Mg3PbSe4 in No. 221
functional: LDA
ΔH_f: -1.0 eV per atom

ZrS in P4/nmm
functional: MACE-MPA-0 (machine-learned potential)
ΔH_f: -1.5 eV per atom

BaAlGe in No. 109
functional: PET-OMat-S (machine-learned potential)
ΔH_f: -0.4 eV per atom

B2NP in No. 122
functional: vdW-DF-C09
remark: doubtful: it includes the strain energy of another functional's geometry
ΔH_f: -0.7 eV per atom

TiGa3 in No. 123
functional: LDA
remark: doubtful: it includes the strain energy of another functional's geometry
ΔH_f: -0.2 eV per atom

NiAs-type MgSe in No. 194
functional: PBEsol
ΔH_f: -1.3 eV per atom
experimental value: MgSe (Fm-3m): formation enthalpy -293 kJ/mol (powder, tabulated experimental enthalpy)

BaV2H2 in No. 164
functional: MACE-MPA-0 (machine-learned potential)
ΔH_f: 0.4 eV per atom

BN in F-43m
functional: PBEsol
ΔH_f: -1.4 eV per atom
experimental value: formation enthalpy -266.8 kJ/mol, or -1.383 eV/atom (cubic (c-BN), 298 K, fluorine combustion calorimetry)

ScInN2 in No. 123
functional: r²SCAN
ΔH_f: -1.0 eV per atom

WNbGeSi3 in No. 99
functional: PET-OMat-S (machine-learned potential)
ΔH_f: -0.3 eV per atom

VTaN2 in No. 44
functional: PET-OMat-S (machine-learned potential)
ΔH_f: -1.2 eV per atom

LaCl3 in No. 225
functional: PBEsol
ΔH_f: -2.2 eV per atom
experimental value: LaCl3 (P63/m): formation enthalpy -1072.2 kJ/mol (298 K)

ZrHfN2 in No. 187
functional: MACE-MPA-0 (machine-learned potential)
ΔH_f: -1.7 eV per atom

YIr2Si2 in No. 139
functional: r²SCAN
ΔH_f: -1.2 eV per atom

Pd2In3 in No. 164
functional: PBE
remark: doubtful: it includes the strain energy of another functional's geometry
ΔH_f: -0.5 eV per atom
experimental value: formation enthalpy -285 kJ/mol (at 300 K, by direct drop calorimetry)

MoP in No. 187
functional: r²SCAN
ΔH_f: -0.7 eV per atom